Calculated properties

crystal & symmetry & case & lab value & method & remark & result \\
\hline
fct PtCo & - & - & ordered moment 1.7 μB (for Co, on a powder) & SCAN & - & mean density of states in a window of roughly ±0.4 eV centred on E$_{F}$ 0.813 states/eV per atom; electron spin polarization in an energy window around E$_{F}$ -61.76 %; max. atomic spin moment m$_{s}$ 2.195 Bohr magnetons \\
GaIn$_{2}$P$_{3}$ & No. 25 & arsenic incorporated on the phosphorus sublattice ($\mathrm{As_{P}}$) (site 4 of 4), substituted fraction x = 1/12 & - & r2SCAN meta-GGA & - & unit-cell edge length a 4.070 Å; cell parameter along the b axis 12.24 Å; length of lattice vector c 5.776 Å; ⟨d$_{NN}$⟩ (dopant site, 4-fold coordination) 2.594 Å; ΔV/V (per-atom volumes) 0.860 % \\
ordered Zr$_{0.8}$Ti$_{0.2}$N & No. 87 & (110) facet, d$_{slab}$ = 20.1 Å & - & vdW-DF2 & - & work function Φ 3.15 eV \\
NaGeSb & No. 186 & (10$\bar{1}$0) facet, d$_{slab}$ = 3.5 Å & - & MS-PBEl & doubtful: it includes the strain energy of another functional's geometry & surface energy 0.38 J/m^2 \\